| compound | symmetry | case | experiment | method | remark | theoretical energy band gap [eV] |
|---|---|---|---|---|---|---|
| Al4GaIn5P10 | Pm, monoclinic | - | Al4GaIn5P10 (alloy, F-43m): smallest direct gap 2.38 eV (film, 300 K, contactless electroreflectance) | HSE06@PBE | - | 1.97 |
| orthorhombic PtSi(010) slab | - | 9.1 Å slab | bulk PtSi (B31, Pnma): band gap 0 eV (a metal, no gap) | PBE | - | 0.00 |
| Rh2FeMn | Fm-3m, cubic | - | - | MS2 | - | 0.00 |
| C3Si7 | Imm2, orthorhombic | - | - | GFN1-xTB (tight binding) | doubtful: it relaxed to a cell whose proportions differ from the given one's by over 8% | 0.16 |
| Sc2O2Se | I4/mmm, tetragonal | - | - | B3LYP | - | 2.49 |
| ordered SrTe0.25S0.75 | Pm-3m, cubic | - | - | r²SCAN0 | - | 3.98 |
| CaCO3 | Pnma | - | - | mBJ | - | 6.69 |
| Ga3In2ScN6 | Cm, monoclinic | - | - | rev-vdW-DF2 | - | 0.96 |